At the MACE-MPA-0 (machine-learned potential) level, zinc-blende aluminum arsenide (F-43m) shows a volume per atom of 23 A^3/atom. Experimentally, it has a volume of 22.67 Å³/atom (diffraction).
At the RPBE level, a free-standing 2D crystal of ordered PtS0.5Te0.5 (two monolayers stacked with a 180° twist, sulfur above tellurium) shows a calculated bandgap energy of 0.0 eV.
According to DFT-PBE, AsGaInN (P3m1) has a lattice constant a of 3.807 angstrom, a lattice parameter c of 6.270 angstrom, a ρ of 5.769 g/cc, a mean nearest-neighbour distance of 2.159 angstrom and an average distance between In and its 3 nearest neighbours of 2.283 angstrom.
According to rev-vdW-DF2, CoB (cobalt monoboride) (Cmcm) (remark: doubtful: it includes the strain energy of another functional's geometry) has a formation energy from the elements of -0.4 eV/atom.
At the DFT-PBE level, ordered Hf0.5Ti0.5Si (P21/c) (2/2 superlattice) shows a calculated bandgap energy of 0.0 eV.
According to DFT-PBE, InO2Se2TlY2 (Pmm2) (1/1 superlattice) has a conduction-band effective mass of 0.38 m_0.
According to hybrid DFT (HSE06), a free-standing 2D crystal of CdF2 (cadmium fluoride) (two stacked monolayers, same orientation, fluorine above deeper-lying fluorine) has a calculated bandgap energy of 5.5 eV.
According to DFT (r2SCAN), Al2MnNi (P4/mmm) has a D(E) averaged from about 0.4 eV below to about 0.4 eV above EF of 0.447 states/eV per atom, an electron spin polarization in an energy window around EF of 2.39 % and a maximum local spin moment of 2.727 Bohr magnetons.